Calculated properties

r2SCAN+U predicts that Mg₂NiF₆ in P3̄1m, No. 162 has a largest atomic moment of 1.78 μB, a magnetisation of 0.00 T and a lead of parallel spins over the best other order of 0.0 meV per magnetic atom.

r2SCAN+rVV10 gives Li₃RuO₄ in P2/c, No. 13 a largest atomic moment of 1.44 μB, a magnetisation of 0.00 T and a lead of parallel spins over the best other order of -26 meV per magnetic atom.

r2SCAN meta-GGA predicts that murashkoite (FeP) has a largest atomic moment of 1.17 μB, a magnetisation of 0.00 T, a size of the spin polarisation at Fermi level of 0.0 % and a lead of parallel spins over the best other order of -74 meV per magnetic atom. Experiment gives it an ordered moment of 0.46 μB (for Fe, 4.2 K, Fe I site).

r2SCAN meta-GGA predicts that Rb2OsO4 in P63/mcm has a largest atomic moment of 0.73 μB and a magnetisation of 0.19 T.

r2SCAN meta-GGA predicts that Li₂SrRh₂ in I4/mmm, No. 139 has a largest atomic moment of 0.54 μB, a magnetisation of 0.13 T, a size of the spin polarisation at Fermi level of 63 % and a lead of parallel spins over the best other order of 10 meV per magnetic atom.

r2SCAN+U predicts that Li₂CoCrO₄ in R3̄m, No. 166 has a largest atomic moment of 2.39 μB, a magnetisation of 0.00 T and a lead of parallel spins over the best other order of -75 meV per magnetic atom.

r2SCAN+rVV10 predicts that ThOI in P4/nmm, No. 129 has a largest atomic moment of 0.25 μB, a magnetisation of 0.14 T, a size of the spin polarisation at Fermi level of 66 % and a lead of parallel spins over the best other order of 6 meV per magnetic atom.

r2SCAN meta-GGA predicts that ScCo₂Sn in Fm3̄m, No. 225 has a largest atomic moment of 1.31 μB, a magnetisation of 0.00 T, a size of the spin polarisation at Fermi level of 0.0 % and a lead of parallel spins over the best other order of -57 meV per magnetic atom. When it is measured, the ordered moment is 0.55 μB (for Co, magnetization at 5 K) and the saturation moment per atom is 0.255 μB (at 4.2 or 5 K).